Simulation summary

Rb2S3 (010) [Cmc21] on Si (100) [Fd-3m], fit 3 by r2SCAN+rVV10 -> work of separation 1.55 J/m², shortest distance across 2.07 Å, interface dipole -0.451 eV
LuFe4Ge2 (space group Pnnm, #58) by r2SCAN meta-GGA -> bulk modulus 126 GPa; vs measured: LuFe4Ge2 (ZrFe4Si2-type, P42/mnm): bulk modulus = 160 GPa (high-pressure powder x-ray diffraction)
FeSi-type ZrSb by r2SCAN meta-GGA -> shear modulus 61 GPa, Young's modulus 155 GPa
P4/mmm MnIr(110) on P63mc CdBr2(0001) [4H polytype] by r2SCAN+rVV10 -> shortest distance across 2.96 Å, interface dipole 0.774 eV